DFT results

## BiMn₂Na₃O₆ (C2, #5), +2.25% biaxial strain in the (001) plane
EV93 results
magnetic moment: 0.00 μB/atom

## Cl₆MnTi (R-3, #148)
PBEsol results
onset of strong absorption (10 per μm): 1.032 eV
reflectance at 589 nm: 25.90 %
refractive index at 589 nm: 3.021
extinction coefficient at 589 nm: 0.373
refractive index at 193 nm: 1.732
extinction coefficient at 193 nm: 0.612

## ordered Sn₀.₅Ge₀.₅Se₀.₅Te₀.₅ (R3m, #160), +2% biaxial strain in the (10-10) plane
MACE-MPA-0 (machine-learned potential) results
volume: 29.3 Å³/atom

## A15 niobium-three-tin, -3% biaxial strain in the (110) plane, other dimensions held
r2SCAN results
energy relative to the unstrained cell: 39.75 meV/atom
mean in-plane stress, positive in tension: -12.87 GPa

## CuNb (Pm-3m, #221)
PBEsol results
density: 8.822 g/cm³
mean distance to the nearest neighbour: 2.674 Å
lattice constant a: 3.088 Å
mean distance from the Nb site to its 8 nearest neighbours: 2.674 Å

## LaNPb (P4/nmm, #129)
PBEsol results
volume: 25.0 Å³/atom

## LaAg2Al2 (I4/mmm)
r2SCAN results
density: 6.320 g/cm³
mean distance to the nearest neighbour: 2.767 Å
lattice constant a: 4.530 Å
lattice constant c: 10.46 Å
mean distance from the Al site to its 5 nearest neighbours: 2.616 Å

## MgCdS2 (Amm2)
PBEsol results
electron effective mass: 0.22 m_e

## C₁₀H₉BrClNO₂ (P2₁, #4), at 2 GPa
HSE06+D3 results
calculated smallest direct gap: 4.863 eV
hole mass (harmonic mean over directions): 3.321 m_e

## O₈SrV₃ (P2₁/m, #11)
PBEsol results
remark: doubtful: the gap is so narrow that the bands may be inverted
electron effective mass: 1.94 m_e

## Hf₃N₆NbZr₂ (P3m1, #156)
LDA results
density of states within about 0.4 eV of the Fermi level: 0.290 states/eV per atom

## thallous telluride (Tl₂Te) (P-3m1, #164)
HSE06 results
volume: 37.7 Å³/atom
measured: Tl2Te (C2/c): volume = 32.68 Å³/atom (293 K, diffraction)